First-principles data

Compound, Symmetry, Case, Functional, Result, experiment
fcc nickel, -, -, DFT (LDA), volume 10.0 Å³ per atom, "volume = 10.94 Å³/atom (293 K, diffraction)"
TaMoSSe3, P3m1, "+1% biaxial strain in the (0001) plane, other dimensions held", PBE+D3(BJ), "density of states within about 0.2 eV of the Fermi level 0.443 states/eV per atom; energy relative to the unstrained cell 2.611 meV/atom; mean in-plane stress, positive in tension 2.214 GPa", -